Calculations on a Bi_Hg center in HgCN2 (P21/c, #14) (1 out of 8) with HSE06 yield a calculated energy separation between the highest filled and lowest empty states of 0.000 eV.
With r2SCAN, we obtain for the HfRu2Si2 (100) surface (I4/mmm, #139) (film thickness 4.0 Å) a work function of 4.8 eV.
Calculations on Ca2C2At (C2/c) with PBEsol yield a density of electronic states g(E) within roughly 0.2 eV on either side of the Fermi level of 0.483 states/eV per atom.
Calculations on Zr3MoHf2Ta2C4N4 (C2/m, #12) with PBEsol yield a density of electronic states g(E) within roughly 0.4 eV on either side of the Fermi level of 0.315 states/eV per atom and a maximum zone-centre phonon frequency ω_max of the modelled cell of 663.4 cm-1.
With HSE06+D3(BJ), we obtain for In3Te4 (R-3m, #166) a density of electronic states g(E) within roughly 0.4 eV on either side of the Fermi level of 0.193 states/eV per atom.
Calculations on the B2 UAs (110) surface (film thickness 7.3 Å) with LDA yield a work function of 3.7 eV.
Calculations on Rb2CoS2 (Ibam) with PBEsol (remark: not the ground state) yield an a-axis length of 6.944 angstrom, a b lattice parameter of 13.00 angstrom and a lattice parameter c of 5.909 angstrom.
With HSE06, we obtain for a V_Al^× center (site 2 of 2) in In5Al2As7 (P1, #1) (28-atom cell, chemical potentials of the pure elements) (remark: doubtful: it includes the strain energy of another functional's geometry) a defect formation energy of 4.7 eV.
Calculations on Cu4AlGa3Se2Te6 (P1, #1) with sX-LDA (remark: doubtful: it includes the strain energy of another functional's geometry) yield an enthalpy of mixing ΔH_mix from the Cm end members Cu2Ga2SeTe3 and Cu2Al2SeTe3 of 1.021 meV/atom.
Calculations on HfSe (I41md, #109) with HSE12 yield a calculated smallest valence-to-conduction band gap at the same k-point of 0.372 eV.
With vdW-DF3-opt2, we obtain for Au4CuGa (Cmmm, #65) (remark: doubtful: it includes the strain energy of another functional's geometry) a formation energy per atom of -0.1 eV/atom.
With HSE06+D3(BJ), we obtain for an O_F center (site 3 of 3) in VB2F8 (C2/m, #12) (O doping level: 3.12%) (remark: doubtful) a calculated width of the largest electronic gap close to E_F of 2.542 eV.
With PBEsol, we obtain for a Ge_Ga center (next to 1 P and 3 Sb) in Ga3PSb2 (P3m1, #156) (Ge doping level: 8.33%) a density of electronic states g(E) within roughly 0.4 eV on either side of the Fermi level of 0.185 states/eV per atom.
Calculations on a Te_S center (site 2 of 2) in SrB2S4 (P2/m, #10) (1 out of 16) with Hartree-Fock yield a calculated width of the largest electronic gap close to E_F of 8.599 eV and a calculated energy separation between the highest filled and lowest empty states of 8.599 eV.
Calculations on TiAgCuAl (F-43m, #216) with r2SCAN yield a density of electronic states g(E) within roughly 0.4 eV on either side of the Fermi level of 0.509 states/eV per atom.
Calculations on a Te_Fe^× center in TiFeTe (F-43m, #216) (48-atom cell, chemical potentials of the pure elements) with r²SCAN+rVV10 yield a defect formation energy of 6.9 eV.
Calculations on MnB2 (P6/mmm, #191) with MGGAC yield a density of electronic states g(E) within roughly 0.4 eV on either side of the Fermi level of 0.122 states/eV per atom and a maximum local spin moment of 3.036 μB. In experiments on it, the ordered moment is 2.6 μB (powder, for Mn, neutron diffraction).
With PET-OMat-S (machine-learned potential), we obtain for the Ni4CuAl3 (110) surface (P4/mmm, #123) (film thickness 10.2 Å) a specific surface energy of 1.6 J/m^2.
Calculations on La4Zn4Al3In (Pm, #6) with r2SCAN yield an avg. distance from Al to its 4 NNs of 2.757 angstrom and an avg. distance from In to its 4 NNs of 2.824 angstrom.
With PBEsol, we obtain for substitutional vanadium on the Ta site (site 2 of 3) in TiTa5Al2C4 (P-3m1, #164) (1 out of 20) a density of electronic states g(E) within roughly 0.4 eV on either side of the Fermi level of 0.269 states/eV per atom.
With r2SCAN, we obtain for a Hf_i^× center in Hf4BC3 (Pm-3m, #221) (supercell of 32 atoms) a density of electronic states g(E) within roughly 0.4 eV on either side of the Fermi level of 0.150 states/eV per atom.
Calculations on Cu3AgAl4O8 (R-3m, #166) with HSE06 yield a formation energy per atom of -2.1 eV/atom.
With rMS-RPBEl, we obtain for the AuCu2Zn (100) surface (I4/mmm, #139) (film thickness 7.5 Å) a calculated energy band gap of 0.0 eV.
Calculations on Ti3Ir3SiGe2 (P-62m) with r2SCAN (remark: doubtful: the cell and its end members may not have kept one structure) yield an enthalpy of mixing ΔH_mix from the P-62m end members TiIrGe and TiIrSi of -22.54 meV/atom.